{"formula": "Mg3MoO6", "sg": "R-3", "case": "Mg_i^{0}, 40-atom supercell", "xc": "r²SCAN+rVV10", "calculated largest Eg near the Fermi energy [eV]": 2.552, "calculated energy gap between occupied and unoccupied states [eV]": 0.259}
{"formula": "Cs2PSe5", "sg": "P-1", "case": "V_Se^{0} (site 5 of 5), 32-atom supercell", "xc": "AM05", "calculated largest Eg near the Fermi energy [eV]": 1.376, "calculated energy gap between occupied and unoccupied states [eV]": 1.376}
{"formula": "MoSSe", "sg": "Pnnm", "case": "As substituting for Se, 1 in 8", "xc": "HSE06+D3(BJ)", "remark": "doubtful: a missing or small moment may come from starting with too little spin, or none", "calculated largest Eg near the Fermi energy [eV]": 0.800, "lab value": "MoSSe (P3m1): optical gap 1.78 eV (film, 1 layer, 0 K, photoluminescence of the neutral exciton)"}
{"formula": "LaCoC2", "sg": "Cc", "xc": "HISS", "calculated largest Eg near the Fermi energy [eV]": 0.532, "calculated energy gap between occupied and unoccupied states [eV]": 0.532}